Calculated properties

formula & symmetry & system & method & remark & formation energy [eV/atom] & expt. \\
\hline
GeTi2O6 & C222 & - & r²SCAN & - & -2.70 & - \\
AgLiSO4 & P6_3 & - & AM05 & doubtful: it includes the strain energy of another functional's geometry & -1.31 & - \\
ZrNbIr2 & Amm2 & - & r²SCAN & - & -0.77 & - \\
HfMoO5 & C2/m & Cm-ordered, unlike-pair fraction 86% & r²SCAN & - & -2.74 & - \\
Sb7Br3 & C2/m & - & PBE+D3(BJ) & - & -0.06 & - \\
PtCu3 & Pm-3m & - & PET-MAD-S 1.6 (machine-learned potential) & - & -0.16 & formation enthalpy -43.19 kJ/mol (powder, direct synthesis calorimetry) \\
MnFe2Pt4Ni5 & Pmm2 & - & r²SCAN & doubtful: it includes the strain energy of another functional's geometry & -0.27 & - \\
AgNiF4 & Cmmm & - & r²SCAN & doubtful: it includes the strain energy of another functional's geometry & -1.75 & - \\